Computed values

| crystal | symmetry | system | experimental value | functional | remark | result |
|---|---|---|---|---|---|---|
| cubic spinel Ge3N4 | - | - | - | GLLB-SC | - | calculated largest energy gap near the Fermi level 3.002 eV; calculated HOMO-LUMO gap 3.002 eV |
| AlGaLi2O4 | #20 | - | - | DFT (PBEsol) | - | formation energy -2.4 eV/atom |
| SnGe2SiO8 | #6 | - | - | mBJ | - | hole effective mass (harmonic mean over directions) 1.711 m_e |
| Ni2LuB2C | #139 | Al atom occupying a Ni lattice site (AlNi), 25% Al | - | WC | - | density of states within about 0.4 eV of the Fermi energy 0.350 states/eV per atom |
| Cu2SrO3 | #65 | - | - | DFT (LDA) | doubtful: it includes the strain energy of another functional's geometry | formation energy -1.6 eV/atom |
| GeSi5N8 | #6 | neutral Ar interstitial (Ar_i), 28-atom cell, from the pure elements | - | PET-OMat-S (machine-learned potential) | - | E_form 3.4 eV |
| W3S4Se2 | #8 | free-standing 2D crystal, 2 layers | - | r2SCAN+D3(BJ) | doubtful | electron affinity 3.6 eV |
| Pb3SnS2Se2 | - | free-standing 2D crystal | - | DFT (LDA) | doubtful | VBM depth below vacuum 4.4 eV |
| Al2InN2P | #156 | Ge atom occupying a N lattice site (GeN) (next to 1 Al), 1 in 8 | - | DFT (PBEsol) | - | density of states within about 0.4 eV of the Fermi energy 0.165 states/eV per atom |
| Be4CdS3Se2 | #8 | neutral O interstitial (O_i), 30-atom cell, from the pure elements | - | DFT (LDA) | doubtful: it includes the strain energy of another functional's geometry | E_form -1.4 eV |
| CrSe | P63/mmc | (11-20) surface, 7.4 Å film | - | DFT (PBEsol) | not the ground state | net magnetic moment μ 1.7 μ_B/atom |
| CdMgCl4 | - | neutral Cl monovacancy (VCl) (next to 1 Cd and 2 Mg) in a sheet, 24-atom cell | - | DFT (PBEsol) | - | thickness between the outermost atoms 3.064 Å; average displacement of first-nearest-neighbor atoms away from the defect site 0.003 Å; maximum displacement of a host atom from its unrelaxed position 0.507 Å |
| CoPtNiAl3 | C2/m | Pd substituting for Pt, 1 in 4 | - | DFT (PBE) | doubtful | net spin magnetisation per cell 2.314 Bohr magnetons |
| Ga2AlIn3S3Se3 | #8 | free-standing 2D crystal, 1 layer | - | PBEsol+D3 | doubtful | VBM depth below vacuum 5.5 eV |
| MnCo4Ni3 | P-4m2 | - | - | SCAN | - | density of states within about 0.4 eV of the Fermi energy 0.701 states/eV per atom; degree of spin polarisation around EF -54.50 %; maximum local spin moment 3.494 Bohr magnetons |
| Li2MgCd | Fm-3m | (110) surface, 7.1 Å film | - | PET-MAD-S 1.6 (machine-learned potential) | - | surface energy γ 0.7 J/m² |
| TiSi2O6 | #21 | neutral O monovacancy (VO) (next to 2 Si), 36-atom cell | - | DFT (PBE) | - | average displacement of first-nearest-neighbor atoms away from the defect site -0.302 Å; maximum displacement of a host atom from its unrelaxed position 0.340 Å |
| MoWSe4 | P-3m1 | neutral Se-on-W antisite, 36-atom cell, from the pure elements | - | MACE-MPA-0+D3(BJ) (machine-learned potential) | - | E_form 3.9 eV |
| Zn17Y2 | #166 | - | formation enthalpy -533 kJ/mol, or -0.291 eV/atom (298 K, Zn vapour pressure) | AM05 | - | formation energy -0.3 eV/atom |
| Pd2AuSn2 | P3m1 | Al substituting for Sn (6-fold site), 1 in 12 | - | DFT (PBEsol) | doubtful | density of states within about 0.4 eV of the Fermi energy 0.323 states/eV per atom |
| SnSi2CGe2 | P3m1 | (11-20) surface, 5.7 Å film | - | DFT (r2SCAN) | doubtful: the cell's symmetry or starting geometry may have kept it from a lower structure | electron work function 5.0 eV |
| PbFCl-type SrFI | - | free-standing 2D crystal, 1 layer | - | PBE+D3(BJ) | - | cleavage energy Ecl 0.3 J/m² |
| Sn8Se5S3 | Cm | - | - | DFT (LDA) | - | hole effective mass (harmonic mean over directions) 0.292 m_e |
| MgCdZn6O8 | Cm | - | - | hybrid DFT (HSE06) | - | calculated largest energy gap near the Fermi level 2.516 eV; calculated HOMO-LUMO gap 2.516 eV |
| VW2Si6 | Fmmm | (001) surface, 6.8 Å film | - | DFT (PBE) | - | electron work function 4.4 eV |
| VGaC2 | #186 | - | - | DFT (LDA) | - | hole effective mass (harmonic mean over directions) 0.698 m_e |
| ZnMgO2 | #156 | neutral Zn monovacancy (VZn), 36-atom cell, from the pure elements | - | DFT (PBEsol) | - | E_form 5.8 eV |
| AuPd(11-20) surface | #187 | 4.2 Å film | - | DFT (PBE) | - | electron work function 5.1 eV |
| ZnSiS3 | Cc | - | - | DFT (PBEsol) | - | calculated min. direct gap 2.466 eV |
| SnZrS4 | #10 | free-standing 2D crystal, 4 layers | - | PBE+D3(BJ) | - | electron affinity 6.4 eV |
| Mn2CsP2(101) surface | #139 | 10.9 Å film | - | DFT (PBEsol) | - | net magnetic moment μ 0.9 μ_B/atom |
| Nb2TiMn3P6 | #162 | - | - | SevenNet-0 (machine-learned potential) | - | formation energy -0.8 eV/atom |